Computed values

r2SCAN gives cubic Zr16PtAs15 (Im-3m) a net magnetic moment μ of 0.00 μB per atom. r2SCAN+rVV10, against HSE06's band edges gives the point defect Cr_In in rhombohedral CdInPS (R3m) a donor ionisation energy (E_C − E_D) of 0.87 eV, an acceptor ionization energy ΔE_A from the valence band edge of 1.30 eV, a deepest defect transition level, from the nearer of the VBM and CBM of 0.71 eV, a defect PL peak position of 0.59 eV and a classical energy barrier to non-radiative capture at the defect of 0.31 eV. Experiment gives Ba2NdNbO6 (C2/m) a band gap of 3.9 eV (nanostructure, UV-visible absorption). HSE06 gives Ba2NdNbO6 (C2/m) (remark: 4f levels left out) a theoretical energy gap of 4.56 eV. r2SCAN+D4 gives orthorhombic GeAsSe (Pnna) a shear modulus of 16 GPa and a Young's modulus of elasticity of 40 GPa. r2SCAN+U predicts that orthorhombic Ca2BiCrO6 (Cmc21) has a formation enthalpy of -2.44 eV/atom. HSE06 gives triclinic Zr15TaO32 (P1) a theoretical energy gap of 1.09 eV. r2SCAN gives the (001) face of tetragonal MnNi9Ga2 (P4/mmm) an E_surf of 2.11 J m⁻². r2SCAN predicts that orthorhombic K4BaTa6Si4O26 (Amm2) has a net magnetic moment μ of 0.00 μB per atom.